Simulation summary

With SCAN+rVV10, we obtain for Y2ScGaN4 (space group Pmmm) (remark: doubtful: it includes the strain energy of another functional's geometry) an energy of formation of -1.48 eV per atom.
Calculations on Y2AgSi (space group Amm2) with HSE03 yield a computed band gap of 0.00 eV.
Calculations on CsPbCO3F (space group P-6m2) (+1.5% (0001) biaxial strain) with r2SCAN yield an energy relative to the unstrained cell of 2.363 meV/atom and a mean in-plane stress, positive in tension of 1.355 GPa.
With HSE06, we obtain for Pd3TeSe5 (space group R3) a computed band gap of 0.00 eV.
Calculations on Pb2LaNbO6 (space group I4/m) with LDA (remark: doubtful: it includes the strain energy of another functional's geometry) yield an energy of formation of -2.47 eV per atom.
With PBEsol, we obtain for TaNbNi2 (space group P4/mmm) an energy of formation of -0.18 eV per atom.
With rSCAN, we obtain for RbCsSc2S4 (space group P-6m2) (remark: doubtful: it includes the strain energy of another functional's geometry) an energy of formation of -1.99 eV per atom.
With r2SCAN, we obtain for Mg2ZnO3 (space group Cc) an energy of formation of -2.43 eV per atom.
With PBEsol, we obtain for TiMo2Al (space group Ama2) (remark: without LO-TO splitting) a top optical phonon of 346 cm⁻¹.
With HSE06, we obtain for MnGaAl (space group P42/mmc) (remark: doubtful) a bulk modulus of 60 GPa.
With r2SCAN, we obtain for RhCu2 (space group P-3m1) a volume of 12.4 Å³ per atom.
With r2SCAN, we obtain for YPtP2 (space group I-4m2) a resistivity times mean free path, ρλ (in the basal plane) of 18.12 10⁻¹⁶ Ω m² and a resistivity times mean free path, ρλ (along c) of 14.24 10⁻¹⁶ Ω m².
With PBEsol+DMFT, we obtain for ScTi2InC (space group P4/mmm) a largest lasting moment of a d shell in the paramagnet of 0.203 μB, a largest instantaneous moment of a d shell of 1.605 μB and a mass enhancement of the quasiparticles of 1.212.
Calculations on Rb2CdBr4 (space group I4/mmm) with r2SCAN+rVV10 (remark: doubtful: it includes the strain energy of another functional's geometry) yield an energy of formation of -1.77 eV per atom.
With HSE06, we obtain for CsNa2Sc3Se6 (space group Cm) a computed band gap of 2.37 eV.
With r2SCAN+rVV10, we obtain for Mg2CdHgSe4 (space group I-4) an energy of formation of -0.95 eV per atom.
With PBEsol, we obtain for CaY2Ag2Au (space group I4mm) an energy of formation of -0.51 eV per atom.
With r2SCAN+rVV10+SOC, we obtain for CaTlInBr2Cl2 (space group Cm) an energy of formation of -1.69 eV per atom.
With r2SCAN-L, we obtain for AgZr2Au3 (space group P4/mmm) a computed band gap of 0.00 eV.
As measured, SrAl2O4 (P21) at ambient pressure has a refractive index of 1.649 (at 589 nm, least principal value). Calculations on SrAl2O4 (strontium monoaluminate) (space group Pnma) (external pressure of 10 GPa) with PBEsol yield a lowest optical phonon at the zone centre (negative if imaginary) of 112.7 cm⁻¹, a mean electronic relative permittivity of 3.669 and a long-wavelength refractive index (mean over directions) of 1.915.
With PBEsol, we obtain for Tl2SiSe3 (space group P-1) (-2.4% (001) biaxial strain) an energy relative to the unstrained cell of 3.710 meV/atom and a mean in-plane stress, positive in tension of -0.948 GPa.
With HSE06, we obtain for TiRh2Al3 (space group P4/mmm) (-0.75% (001) biaxial strain) a computed band gap of 0.00 eV.
Calculations on Co4HfNbSi4 (space group Cmmm) with PBEsol yield a lowest optical phonon at the zone centre (negative if imaginary) of 115.5 cm⁻¹.
With GFN1-xTB (tight binding), we obtain for Ga6AlAs7 (space group I-4m2) a volume of 23.7 Å³ per atom.
With PBEsol, we obtain for BaSrMnWO6 (space group F-43m) a computed band gap of 0.00 eV.
Calculations on V4N2PAs (space group P-6m2) with PBEsol yield a density of states within about 0.2 eV of the Fermi level of 0.670 states/eV per atom, a shear modulus (Hill average) of 109.2 GPa, a Young's modulus (Hill average) of 283.4 GPa, an elastic constant C11 of 353.2 GPa, an elastic constant C12 of 146.3 GPa and an elastic constant C13 of 181.3 GPa.
With r2SCAN, we obtain for Li2AgAsS4 (space group I-42m) a lowest optical phonon at the zone centre (negative if imaginary) of 51.58 cm⁻¹, a mean electronic relative permittivity of 5.342, a long-wavelength refractive index (mean over directions) of 2.311 and a birefringence (extraordinary less ordinary index) of -0.163.
With WC, we obtain for InAl3Sb4 (space group P-43m) a computed smallest direct gap of 0.854 eV.
Calculations on Mg2Zn2SeTe3 (space group Cm) with r2SCAN yield a density of 4.534 g/cm³, a mean distance to the nearest neighbour of 2.602 Å, a lattice constant a of 14.52 Å, a lattice constant b of 4.345 Å, a lattice constant c of 7.565 Å and a β of the conventional cell of 100.2 °.
Calculations on Cd2HgZn3S6 (space group P3m1) (+2% (10-10) biaxial strain) with PBEsol (remark: without LO-TO splitting) yield a top optical phonon of 324 cm⁻¹.
When TiS2 (P-3m1) is measured, the band gap is 0.3 eV (give or take 0.1, an indirect gap, at an unstated temperature, by angle-resolved photoemission, on a nearly stoichiometric sample). Calculations on 1T-titanium disulphide (+2% axial strain along [11-20] at fixed cross-section) with HSE12s yield a computed band gap of 0.75 eV.
Calculations on SrMgO4 (space group C2) with MACE-MPA-0 (machine-learned potential) (remark: without LO-TO splitting) yield a top optical phonon of 830 cm⁻¹.